Simulation summary

Formula, Symmetry, System, measured, Method, Remark, Result
CdSr, "Pm-3m, no. 221", -, -, PBE+D3(BJ), -, density of states N(E) averaged over approximately E_F ± 0.2 eV 0.695 states/eV per atom; mean Fermi velocity ⟨v_F⟩ 5.763 10⁵ m/s
zinc-blende aluminum monophosphide, -, -, "formation enthalpy = -166.5 kJ/mol (single crystal, 298 K)", MACE-MPA-0 (machine-learned potential), -, ΔE_f -0.6 eV per atom
Co9Fe, "P-6m2, no. 187", uniaxial strain ε = +4.5% along [1-100], -, MEAM (force field), -, E_strained − E_unstrained 14.96 meV/atom; uniaxial tensile stress (negative in compression) 9.374 GPa
MnNaAs, "P4/nmm, no. 129", under +4.5% shear between [110] and [001], "unstrained MnNaAs (P4/nmm): ordered moment = 4.01 μB (powder, for Mn, 14 K, neutron diffraction)", DFT-PBE, -, max. atomic spin moment m_s 3.428 Bohr magnetons; E_strained − E_unstrained 2.897 meV/atom; τ_shear 1.038 GPa
In3GaPAs3, Pmm2, -, -, DFT (LDA), -, ΔE_f -0.2 eV per atom
Sn2Ge3Se4Te, I4mm, -, -, PET-MAD-S 1.6 (machine-learned potential), -, ΔE_f -0.2 eV per atom
SnSiO4, "Cc, no. 9", -, -, MACE-MPA-0+D3(BJ) (machine-learned potential), -, lowest zone-centre optic mode frequency (negative when imaginary) 40.89 cm^-1
GeV7C7Sn, "P3m1, no. 156", -, -, MACE-MPA-0 (machine-learned potential), -, elastic stiffness coefficient c11 216.3 GPa; elastic stiffness coefficient c12 175.8 GPa; elastic stiffness coefficient c13 82.89 GPa; elastic stiffness coefficient c33 207.4 GPa; elastic stiffness coefficient c44 0.91 GPa
WReS2Te2, P3m1, -, -, rVV10, -, density of states at the Fermi level 0.627 states/eV per atom
GaBi (gallium bismide), "F-43m, no. 216", with the lattice vectors of GaSb, -, DFT-r2SCAN, doubtful, density of states N(E) averaged over approximately E_F ± 0.2 eV 0.029 states/eV per atom
8H-zinc monosulfide, -, (0001) plane strained biaxially by -3%, -, PET-OMAD-S (machine-learned potential), -, E_strained − E_unstrained 17.54 meV/atom; average in-plane stress (tensile positive) -5.016 GPa
Cu3Eu2Si5, "Ibam, no. 72", -, -, PBE+U, -, unit-cell edge length a 10.11 Å; b lattice parameter 11.67 Å; length of lattice vector c 5.850 Å
SbSI (antimony sulphoiodide), "Pnma, no. 62", uniaxial strain ε = +0.75% along [001], unstrained SbSI (Pnma): volume = 29.73 Å³/atom (diffraction), PBE+D3(BJ), -, average volume per atom 29 Å3/atom
VNbC2, P-6m2, -3% biaxial strain in the (0001) plane, -, PET-OMat-S (machine-learned potential), without LO-TO splitting, maximum zone-center phonon frequency (no LO-TO splitting) 693 cm^-1
CoRuMo2Ta4, "R-3m, no. 166", (0001) plane strained biaxially by +2%, -, DFT-PBEsol, -, net spin moment 0.1 μ_B/atom
SnZrTe4, -, 2D form, -, DFT-r2SCAN, -, density of states N(E) averaged over approximately E_F ± 0.2 eV 0.253 states/eV per atom
Ni2CoFe2, "I4mm, no. 107", -, -, DFT-PBEsol, -, unit-cell edge length a 2.906 Å; length of lattice vector c 12.93 Å; density ρ 8.761 g cm⁻³; mean nearest-neighbour distance 2.394 Å
YTaO4, P-4m2, -, -, MACE-MPA-0+D3(BJ) (machine-learned potential), -, lowest zone-centre optic mode frequency (negative when imaginary) -124.7 cm^-1
ZrSiN2O, Cc, -, -, DFT-PBE, -, average volume per atom 16 Å3/atom
PtRhO4, "Pmmm, no. 47", (001) plane strained biaxially by +1.2%, -, DFT-PBE, -, density of states N(E) averaged over approximately E_F ± 0.4 eV 0.603 states/eV per atom; E_strained − E_unstrained 4.775 meV/atom; average in-plane stress (tensile positive) 5.957 GPa
Pd4SiGe, "P-6m2, no. 187", -, -, DFT-PBEsol, -, density of states N(E) averaged over approximately E_F ± 0.2 eV 0.471 states/eV per atom
Hg6CdSe2Te5, "R3m, no. 160", -, -, DFT-PBE, -, average volume per atom 35 Å3/atom
CuMgP, "Pnma, no. 62", under +3% shear between [100] and [001], -, DFT-HSE06, -, computed E_g^dir 1.438 eV
rock-salt RbBr, Fm-3m, -, -, DFT-PBE, -, CBM effective mass 0.39 mₑ
GeGaSbSe4, "I-4m2, no. 119", -, -, PET-OMat-S (machine-learned potential), -, average volume per atom 25 Å3/atom
MgZnO2, F-43m, -, -, MACE-MPA-0 (machine-learned potential), -, ΔE vs. P-4m2 order 3.267 meV/atom
TaNbN2, "P-6m2, no. 187", with the lattice vectors of HfTaN2, -, DFT-PBEsol, -, computed VBM–CBM gap 0.0 eV
CrTiCN, R3m, "-3% biaxial strain in the (0001) plane, other dimensions held", -, DFT-PBEsol, -, density of states N(E) averaged over approximately E_F ± 0.2 eV 0.679 states/eV per atom; mean Fermi velocity ⟨v_F⟩ 2.213 10⁵ m/s; spin polarization near the Fermi level 39.49 %; E_strained − E_unstrained 27.91 meV/atom; average in-plane stress (tensile positive) -19.43 GPa
rock-salt LiCl, Fm-3m, at 6 GPa, -, DFT-PBE, -, orientationally averaged effective hole mass (harmonic average) 1.186 mₑ
InH2F, "P4/mmm, no. 123", -, -, DFT (LDA), -, computed VBM–CBM gap 0.0 eV
SnTiSi2O8, "C2, no. 5", -, -, DFT-r2SCAN, "doubtful: the cells may differ in a second way, such as a distortion that only some of them made, so their differences needn't come from the stated change", CBM effective mass 0.99 mₑ
SrLaGaO4 (strontium lanthanum gallate), "I4mm, no. 107", "ε_biax = -1.5% in the (100) plane, all other strains zero", -, DFT-PBE, -, E_strained − E_unstrained 6.637 meV/atom; average in-plane stress (tensile positive) -5.396 GPa